Calculated properties

Q: What does TM give for Sc₂AsSe (R3̄m, no. 166)?
A: The V/N is 20.2 Å^3/atom.

Q: What does HSE give for Ca₂SrBaO₂Se₂ (P3m1, no. 156)?
A: The formation energy from the elements is -2.37 eV/atom.

Task: estimate the HSE result for Co₂Ta (Cmmm, no. 65).
Answer: V/N 12.3 Å^3/atom
Experimentally, Co2Ta (Fd-3m) has a volume of 12.59 Å³/atom (diffraction).

Task: estimate the PET-OMat-S (machine-learned potential) result for V5Cr (P4/mmm) (remark: doubtful: the cell is unstable against strain in DFT).
Answer: c44 0.47 GPa and Hill-averaged Poisson ratio 0.462

Task: estimate the SCAN+rVV10 result for AlBN₂ (Pmn2₁, no. 31).
Answer: calculated energy band gap 4.85 eV

Task: estimate the HISS+SOC result for NbCd2 (P6/mmm).
Answer: min. optical phonon freq. at Γ (imag. as negative) 43.54 cm^-1

Q: What does PET-MAD-S 1.6 (machine-learned potential) give for Sr₂RaSe₃ (P3̄m1, no. 164)?
A: The V/N is 33.8 Å^3/atom.

Task: estimate the PET-MAD-S 1.6 (machine-learned potential) result for Ag₂NaLiI₄ (I4̄2m, no. 121).
Answer: K_0 19 GPa

Q: What does PET-OMat-S (machine-learned potential) give for Ni₅Sc (F4̄3m, no. 216)?
A: The V/N is 12.4 Å^3/atom.
In the lab, Ni5Sc (P6/mmm) shows a volume of 12.34 Å³/atom (diffraction).

Task: estimate the WC result for InHCl (I4/mmm).
Answer: formation energy from the elements -0.49 eV/atom

Q: What does rev-vdW-DF2 give for 2H-SnS₂ (P3̄m1, no. 164) (shear strain of +2.25% between the [0001] and [112̄0] directions) (remark: without LO-TO splitting)?
A: The highest Γ-point phonon frequency is 328 cm^-1.
As measured, unstrained SnS2 (P-3m1) has a highest zone-centre phonon of 339 cm⁻¹ (single crystal, room-temperature far-infrared reflectivity).

Task: estimate the GGA-PBEsol result for InIrZrMg (F4̄3m, no. 216) (biaxial ε_∥ = -1.5%, (001) plane) (remark: without LO-TO splitting).
Answer: highest Γ-point phonon frequency 302 cm^-1

Q: What does MACE-MPA-0 (machine-learned potential) give for CsCl-type PdMn (biaxial ε_∥ = -1.2%, (001) plane) (remark: not the ground state)?
A: The min. optical phonon freq. at Γ (imag. as negative) is 182.3 cm^-1.

Q: What does HSE give for La2AlTe (Cmcm)?
A: The min. optical phonon freq. at Γ (imag. as negative) is 43.12 cm^-1.

Task: estimate the MACE-MPA-0 (machine-learned potential) result for white tin (Sn) (biaxial ε_∥ = -0.8%, (100) plane).
Answer: min. optical phonon freq. at Γ (imag. as negative) 46.61 cm^-1

Task: estimate the PET-OMAD-S (machine-learned potential) result for Hf2MnRh (P4/mmm).
Answer: polycrystalline shear modulus in the Voigt-Reuss-Hill approximation 72.83 GPa, VRH Young's modulus 191.9 GPa, c11 282.6 GPa, c12 129.7 GPa, c13 112.2 GPa and c33 303.0 GPa